First-principles data

With r2SCAN+D4, we obtain for Sr$_{3}$Bi$_{2}$Se$_{4}$Te$_{2}$ (R$\bar{3}$m) a volume of 32.0 Å³/atom.
Calculations on KNaTl$_{2}$Cl$_{8}$ (I$\bar{4}$) (-1% uniaxial strain along [100]) with PBEsol yield an energy relative to the unstrained cell of 0.173 meV/atom and a uniaxial stress, positive in tension of -0.162 GPa.
Calculations on lanthanum tantalate (Cmc2$_{1}$) with r2SCAN yield a volume of 13.7 Å³/atom. As measured, LaTaO4 (Cmc21) has a volume of 13.61 Å³/atom (diffraction).
Calculations on C$_{4}$H$_{12}$F$_{4}$O$_{2}$Te$_{2}$Pb$_{2}$ (P$\bar{1}$) (at 4.5 GPa) with rev-vdW-DF2 yield a theoretical smallest direct gap of 3.036 eV.
With PBEsol, we obtain for TiNbAl$_{6}$ (Cmme) a reflectance at 589 nm of 51.18 %, a refractive index at 589 nm of 4.571, an extinction coefficient at 589 nm of 2.533, a refractive index at 193 nm of 0.854 and an extinction coefficient at 193 nm of 3.150.
With PBEsol, we obtain for Y$_{2}$CoMnO$_{6}$ (R$\bar{3}$) a density of 6.255 g/cm³, a mean distance to the nearest neighbour of 1.975 Å, a lattice constant a of 5.362 Å, a lattice constant c of 12.40 Å and a mean distance from the Mn site to its 6 nearest neighbours of 1.912 Å.
Calculations on AsS$_{3}$F (Pc) (on the lattice of PS3F) with r2SCAN+D3(BJ) yield a mean electron effective mass of 0.82 m_e.
Calculations on C$_{4}$H$_{4}$N$_{8}$ (P2$_{1}$/c) (at 1 GPa) with HSE06+D3 yield a lattice constant a of 7.326 Å, a lattice constant b of 5.203 Å, a lattice constant c of 9.177 Å, a density of 1.731 g/cm³, a mean distance to the nearest neighbour of 1.182 Å and a shortest distance from H to its first shell of neighbours of 1.073 Å. In the lab, C4H4N8 (P21/c) shows a = 7.488, b = 5.266 Å (single crystal, 93 K, single-crystal X-ray diffraction, on the paper's own axes).
Calculations on Au7Co (Fm-3m) with HSE06 (remark: not the ground state) yield a lowest optical phonon at the zone centre (negative if imaginary) of 46.66 cm⁻¹.
With r2SCAN, we obtain for NiCu6 (Fmmm) a formation energy of 0.05 eV/atom.
Calculations on La2Au2AlInGa4 (Pmm2) with WC yield a volume of 21.1 Å³/atom.
Calculations on NbMoS$_{2}$Se$_{2}$ (R3m) with SG4 (remark: doubtful: it includes the strain energy of another functional's geometry) yield a formation energy of -0.90 eV/atom.
Calculations on LaLiCu$_{2}$Ni$_{2}$ (P$\bar{3}$m1) (+1% biaxial strain in the (10-10) plane) with PET-MAD-S 1.6 (machine-learned potential) yield an energy relative to the unstrained cell of 0.867 meV/atom and a mean in-plane stress, positive in tension of 0.928 GPa.
Calculations on ScMn$_{2}$B$_{6}$ (Immm) with r2SCAN yield a density of states within about 0.2 eV of the Fermi level of 0.334 states/eV per atom, a spin polarisation near the Fermi level of -21.13 % and a largest spin moment on one atom of 1.546 μB.
Calculations on Sc$_{2}$PSb (P6$_{3}$/mmc) (on the lattice of Sc2PBi) with r2SCAN yield a mean distance to the nearest neighbour of 2.772 Å and a mean distance from the Sb site to its 6 nearest neighbours of 2.963 Å.
With PBEsol, we obtain for Al2PAs (Pmn21) a volume of 21.6 Å³/atom.
Calculations on Sm$_{2}$Ir$_{3}$PdSi$_{4}$ (P$\bar{4}$m2) with HSEsol yield a volume of 16.6 Å³/atom.
With LDA, we obtain for MnPtCu2 (P4/mmm) (at 7.5 GPa) a volume of 12.0 Å³/atom.
With r2SCAN, we obtain for Hf$_{3}$BN$_{2}$ (Immm) a theoretical band gap of 0.00 eV.
Calculations on C7H8O2Te (P-1) (+1.5% uniaxial strain along [010]) with HSE06+D3 yield a theoretical smallest direct gap of 3.036 eV, an energy relative to the unstrained cell of 0.063 meV/atom and a uniaxial stress, positive in tension of 0.326 GPa.
Calculations on TaVPd (P4mm) (at 4.5 GPa) with SG4 yield a volume of 14.8 Å³/atom.
Calculations on Mn3GaVSe8 (R3m) (+0.5% biaxial strain in the (0001) plane) with r2SCAN-L (remark: doubtful) yield a net magnetic moment of 0.54 μB/atom.
With HSE06, we obtain for UCoGa5 (P4/mmm) a formation energy of -0.28 eV/atom.
With r2SCAN, we obtain for KAuCdSe2 (P2/c) a volume of 28.9 Å³/atom.